Computed values

According to WC, Y2SbAs [P4/mmm] (remark: doubtful: it includes the strain energy of another functional's geometry) has a mixing energy relative to YSb and YAs in the Fm-3m structure of 56.36 meV/atom.
According to PBEsol, anti-ReO3 Cu3N (ε_biax = +0.8% in the (110) plane) (remark: without LO-TO splitting) has a top zone-centre optical mode of 680 cm-1. As measured, Cu3N (cubic anti-ReO3, Pm-3m) has a highest zone-centre phonon of 629.1 cm⁻¹ (film, FTIR reflectivity and transmissivity).
According to MACE-MPA-0 (machine-learned potential), V2Cu5Pd [C222] (remark: not the ground state) has a θD from elastic constants of 361.3 K.
At the HISS level, Cu2GeO2 [C2/c] shows a calculated bandgap energy of 3.07 eV.
According to PBEsol, CdLiCsO2 [P3m1, #156] has an enthalpy of formation of -1.28 eV per atom.
According to PBEsol, ordered PbCdS1.5Te0.5 [Cm, #8] (uniaxial strain ε = +1.6% along [010]) has an energy difference ΔE with respect to the unstrained lattice of 1.070 meV/atom and a uniaxial stress σ (positive in tension) of 0.859 GPa.
At the TM level, K2GeCl6 [I4/m] shows a calculated bandgap energy of 2.02 eV.
At the PBEsol level, ordered Cd0.2Zn0.8Te [P3m1, #156] (ε_biax = -1% in the (0001) plane) shows a V/N of 28.7 Å^3/atom.
According to GFN1-xTB (tight binding), In7PAs6 [R3m, #160] (remark: without LO-TO splitting) has a top zone-centre optical mode of 337 cm-1.
According to RPA@r²SCAN, HfS2 [R-3m] has an enthalpy of formation of -1.83 eV per atom.
According to r²SCAN+D3(BJ), ZnAgPO4 [I-4, #82] (ε_biax = +0.8% in the (001) plane) has a calculated bandgap energy of 2.38 eV.
According to PBEsol, τ-AlMn has a lowest optical-branch frequency at the BZ center (negative for an imaginary mode) of 298.1 cm-1.